First-principles data

Al3B3Ga2N8 (P-6m2, No. 187) by r2SCAN+D3(BJ) → volume 13.2 Å³ per atom
Bi2Se3 (P31c, No. 159) by PET-MAD-S 1.6 (machine-learned potential) → volume 31.0 Å³ per atom [observed: Bi2Se3 (R-3m): volume = 28.38 Å³/atom (diffraction)]
Au2CrNi (I-4m2, No. 119) by MACE-MPA-0 (machine-learned potential) → volume 15.5 Å³ per atom
AlPt2Ti (P4/mmm, No. 123), biaxially strained by -3% in the (001) plane by hybrid DFT (HSE06) → volume 14.2 Å³ per atom
Au2CaSn2Y (P-3m1, No. 164) by DFT-PBEsol → volume 23.3 Å³ per atom
AuH2NaS2 (Pm, No. 6) by DFT (r2SCAN) → volume 17.4 Å³ per atom
C3Hf8Si (R-3m, No. 166) by DFT-PBEsol → volume 17.6 Å³ per atom
C7Nb2Ta3V2 (R3m, No. 160), uniaxially strained by +1.6% along [0001] by DFT-PBEsol → volume 10.5 Å³ per atom
InGa3P2As2 (Cm) by DFT (LDA) → volume 22.5 Å³ per atom
AgINi2O6 (R3, No. 146), biaxially strained by -1% in the (0001) plane by PET-OMat-S (machine-learned potential) (remark: not the ground state) → volume 11.8 Å³ per atom
Ir3Si2 (P-3m1, No. 164), biaxially strained by +1% in the (0001) plane by DFT (LDA) → volume 14.0 Å³ per atom
CoNb2Zn (P4/mmm, No. 123) by r2SCAN+rVV10 → volume 14.7 Å³ per atom
SnGe (F-43m) by vdW-DF2 → volume 33.9 Å³ per atom
Na2CdSiS4 (I-42m) by DFT-PBEsol → volume 23.9 Å³ per atom
CPbSi4 (P3m1, No. 156) by rev-vdW-DF2 → volume 18.7 Å³ per atom
Pb2S7SeZr2 (Cm, No. 8), pressure: 4 GPa by DFT (r2SCAN) → volume 23.3 Å³ per atom
stannite Cu2HgSiTe4 (I-42m), -2% uniaxial strain along [100] by DFT (r2SCAN) → volume 27.9 Å³ per atom
C2NSi3W6 (P2, No. 3), biaxially strained by -0.5% in the (001) plane by DFT (r2SCAN) → volume 12.9 Å³ per atom
CaCl2PbSe2Tl2 (R3m, No. 160) by rev-vdW-DF2 → volume 30.4 Å³ per atom
YbRuIn2 (Cmcm) by DFT (r2SCAN) → volume 21.4 Å³ per atom
NbMo2S3Se3 (Cm) by rVV10 → volume 20.3 Å³ per atom
full-Heusler Fe2SiTi by PET-OMat-S (machine-learned potential) → volume 11.5 Å³ per atom
calomel (ClHg) by MACE-MPA-0+D3(BJ) (machine-learned potential) → volume 28.3 Å³ per atom [observed: volume = 27.35 Å³/atom (diffraction)]
Cu5W (Amm2, No. 38), biaxially strained by -4.5% in the (100) plane by DFT-PBEsol → volume 11.6 Å³ per atom